When Cr2GaC (P63/mmc) is measured, the band gap is 0 eV (Cr2AlC type, a metal, no gap). Within DFT-LDA, chromium gallium carbide MAX phase [P6_3/mmc] is found to have a calculated band gap of 0.0 eV. In the lab, LaZn (Pm-3m) shows a band gap of 0 eV (B2, a metal, no gap). Within GGA-PBEsol, LaZn [Pm-3m] is found to have a calculated band gap of 0.0 eV. Within r2SCAN meta-GGA, In2TiF6 [P-3m1] is found to have a calculated band gap of 2.6 eV. Within HSEsol, AlMo5 [Cmmm] ((010) in-plane biaxial strain of -0.75%) is found to have a calculated band gap of 0.0 eV. As measured, unstrained MnB (Pnma) has a band gap of 0 eV (a metal, no gap). Within HISS, CrB-type manganese monoboride ((010) in-plane biaxial strain of -0.8%) is found to have a calculated band gap of 0.0 eV. ZrPtGe [Pnma] was studied in HSE12s+SOC, where its calculated band gap equals 0.0 eV. Within HSE06 hybrid DFT, Ba3CaTi4O10 [I4/mmm] (constrained to the Ba3EuTi4O10 lattice) is found to have a calculated band gap of 0.0 eV. TaPd7 [C2/m] was studied in HSE06 hybrid DFT, where its calculated band gap equals 0.0 eV. Within DFT-LDA, ScTiNi2 [P4/mmm] is found to have a calculated band gap of 0.0 eV. IrCo5Al6 [Cmmm] was studied in GGA-PBEsol, where its calculated band gap equals 0.0 eV. In experiments on BaSi2 (Pnma), the band gap is 1.3 eV. orthorhombic BaSi2 [Pnma] was studied in HSE06 hybrid DFT, where its calculated band gap equals 1.4 eV. Within HSE12s, ZrVCu2Ga4 [P4mm] (-1.5% uniaxial strain along [100]) is found to have a calculated band gap of 0.0 eV. MnRh2Pb4 [P4/mmm] was studied in GGA-PBEsol (remark: not the ground state), where its calculated band gap equals 0.0 eV. Within HSE06 hybrid DFT, Li3UO4 [P2/c] is found to have a calculated band gap of 3.3 eV. Sc3Ga2N5 [I-4m2] (on the lattice of In3Ga2N5) was studied in revTPSS, where its calculated band gap equals 2.0 eV. CrGe2F6 [P-1] was studied in HSE06 hybrid DFT, where its calculated band gap equals 3.3 eV. Measurements on unstrained Ba3V2O8 (R-3m) find a band gap of 3.57 eV (powder, UV-vis diffuse reflectance). barium orthovanadate [R-3m] ((0001) in-plane biaxial strain of +2%) was studied in r²SCANh, where its calculated band gap equals 5.1 eV. Sr3Bi2Se4Te2 [R-3m] (on the lattice of Sr3Bi2S4Te2) was studied in DD-RSH-CAM+SOC, where its calculated band gap equals 0.3 eV. CrCo3S6 [R-3] was studied in HSE06 hybrid DFT, where its calculated band gap equals 0.0 eV. Within HSE06 hybrid DFT, MgZnS2 [Pmc2_1] is found to have a calculated band gap of 3.9 eV. Within HSE06 hybrid DFT, Cd4Hg2SeSTe4 [C222] is found to have a calculated band gap of 0.8 eV. Within vdW-DF-cx, YCo2Ge2 [I4/mmm] is found to have a calculated band gap of 0.0 eV. Pd2AgCu3 [P4/mmm] was studied in HSE06 hybrid DFT, where its calculated band gap equals 0.0 eV. HfMnAu6 [C2/m] (+2.4% uniaxial strain along [010]) was studied in HISS, where its calculated band gap equals 0.0 eV. Within HSE12s, Al2TeSe [P-3m1] is found to have a calculated band gap of 1.5 eV. When unstrained Bi2S3 (Pnma) is measured, the band gap is 1.3 eV (direct). bismuthinite (bismuth sulphide) (-1% strain applied along the [001] axis) was studied in HSE06+D3(BJ), where its calculated band gap equals 2.0 eV. Within r²SCAN+rVV10, C30H18 [P2_1/c] is found to have a calculated band gap of 2.7 eV. Within HSE06 hybrid DFT, MgCdY6In4 [P4/mmm] is found to have a calculated band gap of 0.0 eV. UAu2 [Cmcm] was studied in HSE06 hybrid DFT, where its calculated band gap equals 0.0 eV. Within r²SCAN+rVV10, Ge4Se3Te [Pm] (+0.8% strain applied along the [010] axis) is found to have a calculated band gap of 0.8 eV. Within r²SCAN+D3(BJ), Hf2Te3SeCl4 [Cm] is found to have a calculated band gap of 0.5 eV. Within DFT-LDA, Co4AgIr [P4/mmm] is found to have a calculated band gap of 0.0 eV.